Simulation summary

Within mBJ, ScHI2 (space group R3m) (applied [1-100]–[0001] shear of +3%) is found to have a hole effective mass (harmonic mean over directions) of 0.911 m₀.

copper selenophosphate (Cu3PSe4) (space group I-42m) was studied in r2SCAN meta-GGA, where its stiffness matrix element C13 equals 60.49 GPa, its stiffness matrix element C33 equals 93.58 GPa, its stiffness matrix element C44 equals 42.42 GPa, its Poisson's ratio (Hill) equals 0.316, its v_L (polycrystal) equals 4.538 km s⁻¹ and its v_t (polycrystal) equals 2.355 km s⁻¹.

P (space group R-3m) (at 4 GPa) was studied in SCAN+rVV10, where its calculated energy gap equals 1.11 eV. Experiment gives P (black phosphorus) at ambient pressure a band gap of 0.3 eV (layered).

Within MACE-MPA-0 (machine-learned potential), SrMoS3 (space group Pm-3m) (at 4.5 GPa) is found to have a volume per atom of 20.8 Å^3/atom.

Within DFT (PBEsol), InLiLaCa (space group P-43m) is found to have a calculated energy gap of 0.00 eV.

Within TASK, HfTa2TiO8 (space group P2/m) (at 2.5 GPa) is found to have a density of states N(E) averaged over approximately E_F ± 0.4 eV of 0.241 states/eV per atom, a degree of spin polarisation around E_F of 96.38 % and a max. atomic spin moment m_s of 0.980 μ_B.

Tl2Fe3B2 (space group Cmmm) was studied in DFT (PBEsol), where its volume per atom equals 12.7 Å^3/atom.

Pt3TeS3Se2 (space group P3m1) ((0001) plane strained biaxially by -3%) was studied in DFT-LDA, where its density of states N(E) averaged over approximately E_F ± 0.2 eV equals 0.163 states/eV per atom.

Sr3SiO (space group Imma) ((100) plane strained biaxially by +1%) was studied in HSE06 hybrid DFT, where its distance from silicon to the furthest atom in its first coordination sphere equals 4.034 Å and its strain component in the direction normal to (100) equals -0.439 %.

Within r2SCAN meta-GGA, Ru3AgNi2Pt2 (space group I4mm) is found to have a volume per atom of 13.6 Å^3/atom.

GaIn5Co8Ru2 (space group I4/mmm) was studied in WC, where its net magnetic moment μ equals 0.61 μ_B/atom.

Within optB88-vdW, In2NiIrMg4 (space group P-6m2) (fixed Mg4IrPtIn2 cell) is found to have a density of states N(E) averaged over approximately E_F ± 0.2 eV of 0.559 states/eV per atom.

Within WC, GaFe2Si (space group P4/mmm) is found to have a density of states N(E) averaged over approximately E_F ± 0.2 eV of 0.927 states/eV per atom, an average Fermi velocity of 2.616 10⁵ m/s and a max. atomic spin moment m_s of 0.013 μ_B.

PdSc5Ge4 (space group P4/mmm) was studied in HSE06 hybrid DFT, where its density of states N(E) averaged over approximately E_F ± 0.2 eV equals 0.554 states/eV per atom.

Within r2SCAN meta-GGA, tin disulfide (SnS2) (space group Fd-3m) is found to have a volume per atom of 23.7 Å^3/atom.

Within mBEEF, La4TiAsTe2 (space group P2/m) is found to have a density of states N(E) averaged over approximately E_F ± 0.2 eV of 0.480 states/eV per atom, a degree of spin polarisation around E_F of 2.64 % and a max. atomic spin moment m_s of 2.143 μ_B.

bromine (Br) (space group C2/m) (under 2 GPa pressure) was studied in PBEsol+D3(BJ), where its volume per atom equals 26.3 Å^3/atom. As measured, Br (Cmce) at ambient pressure has a volume of 32.57 Å³/atom (123 K, diffraction).

C10H18Br2N4S2Sn (space group P-1) (under uniaxial strain of +2.4% in the [010] direction) was studied in r²SCAN+D3(BJ) (remark: doubtful: the cells may differ in a second way, such as a distortion that only some of them made, so their differences needn't come from the stated change), where its hole effective mass (harmonic mean over directions) equals 3.964 m₀ and its E_strained − E_unstrained equals -0.582 meV atom⁻¹.

ScInAl2O6 (space group Cm) was studied in HSE06 hybrid DFT, where its calculated lowest direct bandgap equals 5.032 eV.

Within r2SCAN meta-GGA, C12H16Cl2AuN4O8 (space group P-1) (remark: doubtful: it includes the strain energy of another functional's geometry) is found to have an E_form of -0.12 eV atom⁻¹.

In5Co4Mn (space group P4/mmm) was studied in r2SCAN meta-GGA, where its net magnetic moment μ equals 0.64 μ_B/atom.

Fe2Tl6O5 (space group Cm) (fixed K6Fe2O5 cell) was studied in r2SCAN meta-GGA (remark: doubtful: the gap is so narrow that the bands may be inverted), where its m_e* equals 0.41 m₀.

Within DFT (PBEsol), Al2InMn (space group I4/mmm) is found to have a density of states N(E) averaged over approximately E_F ± 0.2 eV of 0.377 states/eV per atom, an average Fermi velocity of 3.674 10⁵ m/s, a degree of spin polarisation around E_F of 57.46 %, a max. atomic spin moment m_s of 2.107 μ_B, a magnetocrystalline anisotropy K per atom (K > 0 for an easy axis) of 0.061 meV atom⁻¹ and a uniaxial magnetocrystalline anisotropy constant K_u (positive for easy axis) of 0.627 MJ/m³.

Al4PtSc2Si2 (space group I4/mmm) was studied in DFT (PBEsol), where its volume per atom equals 17.3 Å^3/atom.

L11 PtCu (space group R-3m) (-0.5% uniaxial strain along [11-20]) was studied in EAM (force field), where its volume per atom equals 12.8 Å^3/atom.

Ge3O4 (space group Pbam) was studied in DFT-LDA (remark: doubtful: it includes the strain energy of another functional's geometry), where its E_form equals -1.61 eV atom⁻¹.

Within r2SCAN meta-GGA, GaPt6Ta (space group P4/mmm) is found to have a crystal density of 19.19 g/cm3, a mean nearest-neighbour distance of 2.773 Å, a unit-cell parameter a of 3.954 Å, a unit-cell parameter c of 7.864 Å and an avg. NN distance at the Ta site (12 neighbors) of 2.776 Å.

Ta2NbRu3 (space group P4/mmm) (at 5 GPa) was studied in DFT-LDA, where its density of states N(E) averaged over approximately E_F ± 0.2 eV equals 0.721 states/eV per atom.

InSc3O (space group Pm-3m) was studied in HSE06 hybrid DFT (remark: doubtful: it includes the strain energy of another functional's geometry), where its E_form equals -1.53 eV atom⁻¹.

Within rVV10, W2S3Se (space group R3m) ((0001) plane strained biaxially by -2.4%) is found to have a calculated energy gap of 0.82 eV.

Within HSE06 hybrid DFT, Li2Ba2SbBi (space group P-6m2) (+4.5% shear strain between [0001] and [11-20]) is found to have a mean nearest-neighbour distance of 3.097 Å, a minimum distance from Ba to its nearest neighbors of 3.580 Å and a distance from barium to the furthest atom in its first coordination sphere of 3.755 Å.

Within DFT (PBEsol), CrCsTe2 (space group R3m) (under 2 GPa pressure) is found to have a max. atomic spin moment m_s of 3.031 μ_B, a magnetocrystalline anisotropy K per atom (K > 0 for an easy axis) of 0.075 meV atom⁻¹, a uniaxial magnetocrystalline anisotropy constant K_u (positive for easy axis) of 0.407 MJ/m³ and an element-resolved orbital moment for the most magnetic element of 0.039 μ_B.